Computed values

[RPA] GaF3 (R-3c), on the r2SCAN structure: formation energy = -2.8 eV/atom [experiment: formation enthalpy -1163 kJ/mol (298 K)]
[r2SCANh] LuIr2 (Fd-3m): formation energy = -0.9 eV/atom
[r2SCAN] KBO2 (R-3c): formation energy = -2.5 eV/atom [experiment: formation enthalpy -994.96 kJ/mol (298 K)]
[RPBE] La4Cu6MnS10 (P-1): formation energy = -1.1 eV/atom
[PBE] Re4Si7 (Cm): formation energy = -0.4 eV/atom
[vdW-DF2] spinel Er2CdS4: formation energy = -1.8 eV/atom
[HSE06+D3] K2WO4 (C2/m): formation energy = -2.2 eV/atom [experiment: formation enthalpy -1581 kJ/mol]
[r2SCAN+D3] monteponite (CdO): formation energy = -1.3 eV/atom [experiment: formation enthalpy -257 kJ/mol (rock salt, 298.15 K, dissolution calorimetry in 37% HCl)]
[r2SCANh] GdMnO3 (Pnma): formation energy = -3.0 eV/atom
[r2SCANh] K3CdB5O10 (P21/c): formation energy = -2.4 eV/atom
[r2SCAN+rVV10] Cu2CdSiS4 (Pmn21): formation energy = -0.6 eV/atom
[r2SCAN0] rock-salt RbH: formation energy = -0.3 eV/atom [experiment: formation enthalpy -52.3 kJ/mol (powder, tabulated standard enthalpy of formation)]
[r2SCAN+rVV10] Ni3Sn4 (C2/m): formation energy = -0.2 eV/atom [experiment: formation enthalpy -177.3 kJ/mol]
[revPBE] CrP4 (C2/c): formation energy = -0.3 eV/atom
[vdW-DF2] Os2Si3 (Pbcn): formation energy = -0.2 eV/atom [experiment: formation enthalpy -49.5 kcal/mol, or -0.429 eV/atom (298 K)]
[PBEsol] Ni3TeO6 (R3): formation energy = -0.8 eV/atom [experiment: formation enthalpy -1265 kJ/mol (powder, 298 K, transpiration vapour pressure)]
[PBE+U] FeTe2O5Br (P21/c): formation energy = -1.3 eV/atom
[r2SCAN+D4] hexagonal VB2: formation energy = -0.8 eV/atom [experiment: formation enthalpy -203.9 kJ/mol (hexagonal)]
[HSE06] B6P (R-3m): formation energy = -0.3 eV/atom [experiment: formation enthalpy -129.7 kJ/mol (298 K, from white phosphorus; uncertainty up to 25 kcal/mol; assumed Debye temperature used, vapour equilibrium)]
[B3LYP] rock-salt EuSe: formation energy = -2.3 eV/atom [experiment: formation enthalpy -392.4 kJ/mol (rock-salt, 298 K)]
[LDA+U] fluorite-type TbO2, 4f states included as valence states: formation energy = -3.1 eV/atom [experiment: formation enthalpy -971.5 kJ/mol (298 K)]
[PBE] rock-salt AgBr: formation energy = -0.3 eV/atom [experiment: formation enthalpy -99.5 kJ/mol (298 K)]
[PBEsol] Cs2CdSn3Se8 (P212121): formation energy = -0.6 eV/atom
[HSE06] BaGd2CuO5 (Pnma): formation energy = -2.7 eV/atom